DFT results

| compound | space group | system | functional | result | experiment |
|---|---|---|---|---|---|
| FeIBr | P222$_{1}$ | - | r2SCAN+rVV10 | calculated least direct gap 0.70 eV | - |
| Cs$_{2}$ZnO$_{2}$ | Ibam | - | DFT (r2SCAN) | calculated least direct gap 2.62 eV | - |
| RbLaO$_{2}$ | R$\bar{3}$m | - | hybrid DFT (HSE06) | calculated least direct gap 4.83 eV | - |
| Na$_{6}$Cr$_{2}$O$_{9}$ | Fm$\bar{3}$m | - | DFT (r2SCAN) | calculated least direct gap 1.14 eV | - |
| Tl2AlTeI3 | P21/c | - | hybrid DFT (HSE06) | calculated least direct gap 2.55 eV | - |
| CsAu(IO$_{3}$)$_{4}$ | C2 | - | hybrid DFT (HSE06) | calculated least direct gap 3.71 eV | band gap = 2.6 eV |
| Na$_{2}$PdH$_{6}$ | Fm$\bar{3}$m | - | hybrid DFT (HSE06) | calculated least direct gap 4.67 eV | - |
| Ag$_{3}$TaS$_{4}$ | P$\bar{4}$3m | - | hybrid DFT (HSE06) | calculated least direct gap 3.30 eV | - |
| Sr$_{2}$TiSiO$_{6}$ | Fm$\bar{3}$m | - | DFT (r2SCAN) | calculated least direct gap 2.77 eV | - |
| HfCl$_{2}$F$_{2}$ | I4/mmm | - | hybrid DFT (HSE06) | calculated least direct gap 4.68 eV | - |
| NaLiWO4 | P4122 | - | DFT (r2SCAN) | calculated least direct gap 5.48 eV | - |
| alpha-As$_{2}$Se$_{3}$ | - | - | hybrid DFT (HSE06) | calculated least direct gap 2.24 eV | As2Se3 (phase not stated): smallest direct gap = 2.2 eV (single crystal, optical absorption and photoconduction) |
| ThTeClF | P2$_{1}$/m | - | r2SCAN+D4 | calculated least direct gap 1.46 eV | - |
| LiBO$_{2}$ | Pna2$_{1}$ | - | DFT (r2SCAN) | calculated least direct gap 9.17 eV | LiBO2 (P21/c): optical gap = 7.56 eV (vacuum-UV transmission cutoff) |
| TaON | Pnma | - | hybrid DFT (HSE06) | calculated least direct gap 3.40 eV | TaON (C2/m): smallest direct gap = 2.59 eV (powder, optical) |
| Cu$_{5}$In$_{2}$Al$_{3}$O$_{10}$ | P$\bar{1}$ | - | hybrid DFT (HSE06) | calculated least direct gap 2.75 eV | - |
| BaOsO$_{5}$ | P4 | non-spin-polarized | r2SCAN+rVV10 | calculated least direct gap 1.52 eV | - |
| CuBe$_{2}$AlTe$_{4}$ | P$\bar{4}$2m | - | hybrid DFT (HSE06) | calculated least direct gap 1.99 eV | - |
| Pb$_{3}$V$_{2}$O$_{8}$Cl$_{2}$ | P2/c | - | hybrid DFT (HSE06) | calculated least direct gap 2.00 eV | - |
| SrCa4O5 | R-3m | - | DFT (r2SCAN) | calculated least direct gap 4.31 eV | - |
| chalcopyrite MgSnAs$_{2}$ | - | - | hybrid DFT (HSE06) | calculated least direct gap 1.29 eV | - |
| InGa3Se4 | P3m1 | - | hybrid DFT (HSE06) | calculated least direct gap 1.53 eV | - |
| Pb$_{2}$SCl$_{2}$ | P$\bar{3}$m1 | - | hybrid DFT (HSE06) | calculated least direct gap 2.33 eV | - |
| CdAl$_{2}$PoTe$_{3}$ | P3m1 | - | HSE06+D3 | calculated least direct gap 0.56 eV; density 5.86 g/cm³; energy above competing phases 113 meV/atom | - |
| Be$_{3}$Te$_{2}$I$_{2}$ | P$\bar{4}$m2 | - | hybrid DFT (HSE06) | calculated least direct gap 3.25 eV | - |
| ZnIn2Te2O10 | P-421m | - | HSE06+D3 | calculated least direct gap 1.85 eV; density 6.76 g/cm³; energy above competing phases 36 meV/atom | - |
| Cu$_{2}$ZrTe$_{3}$ | C2/m | - | hybrid DFT (HSE06) | calculated least direct gap 0.53 eV | - |
| CaY$_{2}$O$_{4}$ | Fd$\bar{3}$m | - | hybrid DFT (HSE06) | calculated least direct gap 5.92 eV | - |
| SrLuInO$_{4}$ | Pnma | - | hybrid DFT (HSE06) | calculated least direct gap 4.71 eV | - |
| Cs$_{2}$NiF$_{6}$ | Fm$\bar{3}$m | - | DFT (r2SCAN) | calculated least direct gap 2.61 eV | - |
| CdTeO$_{4}$ | P2$_{1}$/c | - | r2SCAN+rVV10 | calculated least direct gap 1.14 eV | - |
| Ac$_{2}$ZnTiO$_{6}$ | Fm$\bar{3}$m | - | r2SCANh | calculated least direct gap 4.55 eV; density 8.72 g/cm³ | - |